First-principles data

compound, space group, system, method, remark, result, experiment
Y8Ru, P-62m, "He_i[0], calculated in a cell of 27 atoms", DFT-r2SCAN, -, density of electronic states g(E) within roughly 0.4 eV on either side of the Fermi level 1.161 states/eV per atom, -
Ti2Ag, I4/mmm, "(100) surface, 5.8 Å thin film", DFT-r2SCAN, -, workfunction 3.59 eV, -
SiSb2Te4, R-3m, -, r2SCAN+rVV10, -, unit-cell edge length a 4.221 Å; cell length c 41.47 Å; volumetric mass density 6.087 g/cm3; average nearest-neighbor distance 2.957 Å; mean interlayer spacing ⟨d⟩ 13.82 Å, -
Pd2NiSe4, Imma, "neutral Ni-on-Se antisite (next to 2 Ni and 2 Pd), 28-atom cell, from the pure elements", DFT-r2SCAN, -, defect formation enthalpy ΔHf 2.27 eV, -
Ta3Mo, Pmma, "neutral Ta vacancy (site 1 of 3), 32-atom cell", DFT-HSE06, -, density of electronic states g(E) within roughly 0.4 eV on either side of the Fermi level 0.831 states/eV per atom, -
Hf2VTe6, P-1, "In_V, 1 out of 4", MS-PBEl, -, density of electronic states g(E) within roughly 0.4 eV on either side of the Fermi level 0.382 states/eV per atom; electron spin polarization in an energy window around EF 28.30 %; net μ_spin per cell 5.104 μ_B; maximum atom-resolved spin moment 1.855 μ_B, -
Ti3FePd12, P-6m2, "neutral Ti vacancy (site 1 of 2), 48-atom cell, from the pure elements", DFT-r2SCAN, doubtful: it includes the strain energy of another functional's geometry, defect formation enthalpy ΔHf 3.83 eV, -
n = 2 Ruddlesden–Popper Sr3Ti2O7, -, "Ag_Sr (12-fold site), 1 out of 6", DD-r2SCANH, -, theoretical largest spacing between adjacent energy levels near the Fermi level 2.193 eV; theoretical highest occupied to lowest unoccupied eigenvalue gap 0.000 eV; net μ_spin per cell 1 μ_B; maximum atom-resolved spin moment 0.444 μ_B, "undoped Sr3Ti2O7 (I4/mmm): band gap = 3.22 eV (powder, photoelectrochemical photocurrent spectrum)"
In2Ga3P4Sb, P1, "Va_In[0] (site 1 of 2), calculated in a cell of 30 atoms", r2SCAN+rVV10, -, maximum atom-resolved spin moment 0.469 μ_B, -
In7GaSe5S3, Pm, "nanosheet, thickness of 2 layers", r2SCAN+D3(BJ), -, cleavage energy 0.26 J/m^2, -
Zr3B4, Immm, "Va_Zr[0] (12-fold site), calculated in a cell of 35 atoms", HSE03, -, density of electronic states g(E) within roughly 0.4 eV on either side of the Fermi level 0.441 states/eV per atom, -
MgCu2P2O8, P1, -, B3LYP, -, theoretical highest occupied to lowest unoccupied eigenvalue gap 3.523 eV; maximum atom-resolved spin moment 0.774 μ_B, -
AgP2VS6, -, nanosheet, DFT-HSE06, not the ground state, EA 5.07 eV, -
Ti5Si3, P63/mcm, "Nb substituting for Ti (8-fold site), 1 in 20", r2SCAN-L, -, density of electronic states g(E) within roughly 0.4 eV on either side of the Fermi level 0.698 states/eV per atom, -
Ba2Ag6In, P-3m1, -, OFR2, -, cell volume per atom 24.0 Å3/atom, -
MnFeNi2, P4/mmm, "H_i[0], 32-atom supercell, elemental reference states", r2SCAN+rVV10, -, defect formation enthalpy ΔHf 0.11 eV, -
LaNiCuGa, R3m, -, PET-OMat-S (machine-learned potential), -, E_form -0.43 eV atom⁻¹, -
Ga6N2P3As, P3m1, "Va_P[0] (site 1 of 3), calculated in a cell of 36 atoms", DFT (LDA), doubtful, net μ_spin per cell 0.000 μ_B; maximum atom-resolved spin moment 0.000 μ_B, -
Ta5CN4, P-6m2, "B_N (site 2 of 2), 1 out of 16", r2SCAN+SOC, -, substitution energy 3.37 eV, -
BaAlGe, P6_3/mmc, "Ba_i[0], 48-atom supercell, elemental reference states", PET-OMAD-S (machine-learned potential), -, defect formation enthalpy ΔHf 1.97 eV, -
Ni2P2O7, C2/m, "(110) surface, 9.9 Å thin film", DFT-HSE06, not the ground state, EA 3.82 eV, -
Cd2HgSeTe2, Cm, "(010) surface, 9.0 Å thin film", DFT (LDA), -, EA 4.50 eV, -
Y2HfRh2, P4/mbm, "Va_Hf[0], 30-atom supercell, elemental reference states", DFT-r2SCAN, -, defect formation enthalpy ΔHf 1.74 eV, -
KCl3, P-1, -, DFT-HSE06, -, theoretical largest spacing between adjacent energy levels near the Fermi level 3.733 eV; theoretical highest occupied to lowest unoccupied eigenvalue gap 3.733 eV, -